La2TaNb3Au4 (space group C222) | HSE06 | lowest optical phonon at the zone centre (negative if imaginary) -82.22 cm⁻¹
MgNi2Al (space group P4/mmm, #123) | mBEEF | density of states within about 0.2 eV of the Fermi level 0.492 states/eV per atom | mean Fermi velocity 4.983 10⁵ m/s
ordered NaAl0.5Ga0.5Se2 (space group I-42m, #121) | HSE06+BSE | refractive index at 589 nm with excitons 2.707
W2ZnSe4 (space group Fd-3m, #227) | PBEsol | energy of formation -0.02 eV/atom
TaMo5 (space group P2/m, #10) | HSE06 | calculated band gap 0.00 eV
A-type gadolinium oxide, biaxial ε∥ = -1.2%, (10-10) plane | HISS | volume 14.0 Å³/atom; vs lab value: unstrained Gd2O3 (Ia-3): volume = 15.70 Å³/atom (diffraction)
Ba2Cu3 (space group R-3m, #166) | PBEsol | volume 27.1 Å³/atom
Sc2Ir3Ga (space group R-3m), on the lattice of Y2Ir3Ga | r²SCAN+rVV10 | density of states within about 0.2 eV of the Fermi level 0.671 states/eV per atom